Computed values

When unstrained ZnTe (P63mc) is measured, the volume is 27.59 Å³/atom (diffraction). With PET-OMat-S (machine-learned potential), we obtain for wurtzite ZnTe (+1.6% biaxial strain in the (0001) plane) a volume of 30.3 Å³ per atom.
Calculations on Ta2Nb3N5 in R-3m (at 5 GPa) with PET-OMat-S (machine-learned potential) yield a volume of 10.8 Å³ per atom.
Calculations on ordered PbHf0.5Zr0.5O3 in #123 (at 8 GPa) with PET-OMat-S (machine-learned potential) yield a volume of 13.9 Å³ per atom.
With PET-OMat-S+D3(BJ) (machine-learned potential), we obtain for Sc2InN3 in #164 a volume of 11.7 Å³ per atom.
With DFT-r2SCAN, we obtain for HfTi3Si4 in Pm a volume of 15.3 Å³ per atom.
With PET-OMat-S (machine-learned potential), we obtain for Mo2GaC MAX phase in #194 (-2.4% uniaxial strain along [1-100]) a volume of 13.3 Å³ per atom.
With DFT (LDA), we obtain for ordered MgSn0.5Si0.5N2 in #39 (remark: doubtful: the cell isn't fully relaxed) a volume of 12.0 Å³ per atom.
Calculations on GeC in #194 with DFT (LDA) yield a volume of 15.6 Å³ per atom.
Calculations on HfC in R3m with PET-MAD-S 1.6 (machine-learned potential) yield a volume of 15.8 Å³ per atom.
With SevenNet-l3i5 (machine-learned potential), we obtain for Li8HfO6 in R-3 (at 2.5 GPa) a volume of 8.9 Å³ per atom.
In experiments on SrBiS2F (P4/nmm), the volume is 22.98 Å³/atom (300 K, diffraction). With PBE+D3(BJ), we obtain for SrBiS2F in #129 a volume of 22.6 Å³ per atom.
With DFT-PBEsol, we obtain for LiSbWO6 in #74 a volume of 14.8 Å³ per atom.
With rigid-ion Morse (force field), we obtain for Mg2ZnO3 in #12 (-0.75% biaxial strain in the (001) plane) a volume of 9.3 Å³ per atom.
Calculations on PdNiGe2 in Pmn21 with DFT-PBE yield a volume of 15.4 Å³ per atom.
Calculations on HfZr3O8 in Pmm2 with PET-MAD-S 1.6+D3(BJ) (machine-learned potential) yield a volume of 11.1 Å³ per atom.
Calculations on CaHf2W2S6 in #123 (at 5 GPa) with DFT-PBEsol yield a volume of 18.1 Å³ per atom.